First-principles data

compound & symmetry & system & theory & result & experiment \\
\hline
Er2O2Te & C2/c & temperature: 300 & r²SCAN & κph ∥ c (300 K, BTE, r2SCAN) 7.18 W/m-K & - \\
cubic perovskite RbZnF3 & Pm-3m & temperature: 300 & r²SCAN & κph ∥ c (300 K, BTE, r2SCAN) 3.63 W/m-K & - \\
ZnAlPSe & Pmn21 & temperature: 300 & r2SCAN+rVV10 & κph ∥ c (300 K, BTE, r2SCAN) 15.43 W/m-K & - \\
Cd3O2S & Cc & - & r²SCAN & κph ∥ c (300 K, BTE, r2SCAN) 4.02 W/m-K & - \\
MgS2Zn & I-42d & temperature: 300, grain: 20 & r²SCAN & κph ∥ c (300 K, BTE, r2SCAN) 15.48 W/m-K & - \\
Mg3SSe2 & Cmc21 & temperature: 300 & r²SCAN & κph ∥ c (300 K, BTE, r2SCAN) 13.70 W/m-K & - \\
Be3Se4Zn & I-42m & temperature: 300 & r²SCAN & κph ∥ c (300 K, BTE, r2SCAN) 25.26 W/m-K & - \\
CuGaS4Sn & Imma & temperature: 300 & r2SCAN+rVV10 & κph ∥ c (300 K, BTE, r2SCAN) 5.43 W/m-K & - \\
Ga2GeS & I-42d & temperature: 300 & r²SCAN & κph ∥ c (300 K, BTE, r2SCAN) 9.32 W/m-K & - \\
zinc-blende ZnS & F-43m & temperature: 300 & r2SCAN+rVV10 & κph ∥ c (300 K, BTE, r2SCAN) 38.61 W/m-K & thermal conductivity 0.264 W/(cm K) (zincblende, 273 K) \\
Al2BeN4Si & Pc & temperature: 300 & r²SCAN & κph ∥ c (300 K, BTE, r2SCAN) 122.72 W/m-K; relative increase in r²SCAN κ_lat at room temperature on removing phonon-isotope scattering 0.76 % & - \\
AlIn3N4 & Pmn21 & temperature: 300 & r²SCAN & κph ∥ c (300 K, BTE, r2SCAN) 55.06 W/m-K & - \\
Cd3MgS4 & Pmn21 & temperature: 300 & r2SCAN+rVV10 & κph ∥ c (300 K, BTE, r2SCAN) 6.10 W/m-K & - \\
argutite (germania) & - & temperature: 300 & r²SCAN & κph ∥ c (300 K, BTE, r2SCAN) 62.24 W/m-K; relative increase in r²SCAN κ_lat at room temperature on removing phonon-isotope scattering 5.52 % & GeO2 (P42/mnm): thermal conductivity 52.9 W/(m K) (film, 1100 nm, along c, 300 K, time-domain thermoreflectance) \\
CuS3Ta & Pnma & temperature: 300, grain: 20 & r2SCAN+rVV10 & κph ∥ c (300 K, BTE, r2SCAN) 4.56 W/m-K & - \\
AlCdCuTe3 & Cc & temperature: 300 & r²SCAN & κph ∥ c (300 K, BTE, r2SCAN) 4.39 W/m-K & - \\